First-principles data

We ran vdW-DF-cx on Au2 Ca1 S4 Si1 [Pmn2$_1$, orthorhombic] (remark: doubtful: it includes the strain energy of another functional's geometry) and found that its E$_{form}$ is -0.76 eV per atom.

We ran DFT (PBEsol) on Ba2 Ge3 Rh2 Si3 [C2, monoclinic] (-0.75% axial strain in the [001] direction) and found that its lowest q = 0 optical phonon frequency ν$_{opt}$ (minus sign if imaginary) is 86.35 cm^-1.

When Co1 Fe3 Ni2 [P4/mmm, tetragonal] is calculated with DFT (PBEsol), the V/N is 10.8 Å³ per atom.

We ran r2SCAN meta-GGA on Al4 Cu1 Ni1 Rh6 [I4/mmm, tetragonal] ((100) in-plane biaxial strain of -2.25%) and found that its V/N is 12.6 Å³ per atom.

We ran r2SCAN meta-GGA on cubic perovskite BaZrO$_3$ (+4.5% shear deformation between [110] and [001]) and found that its calculated E$_g$ (direct) is 3.697 eV. Experiment gives unstrained BaZrO3 (cubic perovskite, Pm-3m) a smallest direct gap of 4.86 eV (UV-visible transmittance).

We ran r2SCAN meta-GGA on β-WP$_2$ ((001) in-plane biaxial strain of +1%) and found that its lowest q = 0 optical phonon frequency ν$_{opt}$ (minus sign if imaginary) is 158.9 cm^-1.

We ran MACE-MPA-0 (machine-learned potential) on Hf2Rh [I4/mcm] and found that its second-order elastic constant C$_{44}$ is 27.38 GPa, its Poisson's ratio (Voigt–Reuss–Hill average) is 0.393, its longitudinal wave velocity of the polycrystalline aggregate is 3.653 km/s, its aggregate shear-wave velocity V$_S$ is 1.534 km/s and its Debye temperature from elastic wave velocities is 191.8 K. Experiment gives Hf2Rh (Ti2Ni type, Fd-3m) a Debye temperature of 176 K (calorimetric, as-cast, low-temperature specific heat).

We ran HSE06 hybrid DFT on Ag1 S2 Y1 [P2/m, monoclinic] and found that its calculated band gap is 3.00 eV.

We ran HSE06 hybrid DFT on Ag1 Br2 Li4 N1 [R-3m, rhombohedral] and found that its calculated band gap is 1.55 eV.

We ran BEEF-vdW on Co1 Si2 W1 Zr1 [I-4m2, tetragonal] ((110) in-plane biaxial strain of +3%) and found that its average DOS within approximately ±0.2 eV of the Fermi level is 0.905 states/eV per atom, its spin polarisation in the vicinity of the Fermi level is -25.77 %, its largest on-site spin moment is 1.131 μ_B, its strain energy E$_s$ is 27.88 meV per atom and its mean biaxial stress (tension positive) is 9.355 GPa.

We ran HISS on ordered W$_{0.75}$Mo$_{0.25}$ [Fm-3m, cubic] and found that its calculated band gap is 0.00 eV.

We ran DFT (PBEsol) on GaAg3 [Pm-3m] and found that its E$_{form}$ is -0.03 eV per atom.

When Ba2 Ga3 Si1 [P-6m2, hexagonal] is calculated with LDA (VWN), the average DOS within approximately ±0.2 eV of the Fermi level is 0.656 states/eV per atom.

We ran DFT (PBEsol) on Bi1 F6 K2 Rb1 [R3, rhombohedral] ((11-20) in-plane biaxial strain of +1%) and found that its lowest q = 0 optical phonon frequency ν$_{opt}$ (minus sign if imaginary) is 76.78 cm^-1, its average ε$_∞$ is 2.183 and its n$_∞$ (orientational average) is 1.478.

When YTiPt [P4/nmm] is calculated with PET-OMat-S (machine-learned potential), the Hill-averaged shear modulus G$_H$ is 30.12 GPa, the VRH Young's modulus is 81.96 GPa, the second-order elastic constant C$_{11}$ is 137.7 GPa, the second-order elastic constant C$_{12}$ is 63.99 GPa, the second-order elastic constant C$_{13}$ is 81.74 GPa and the second-order elastic constant C$_{33}$ is 158.3 GPa.

When As1 La2 Te1 [R-3m, rhombohedral] is calculated with r2SCAN+SOC, the E$_{form}$ is -1.91 eV per atom.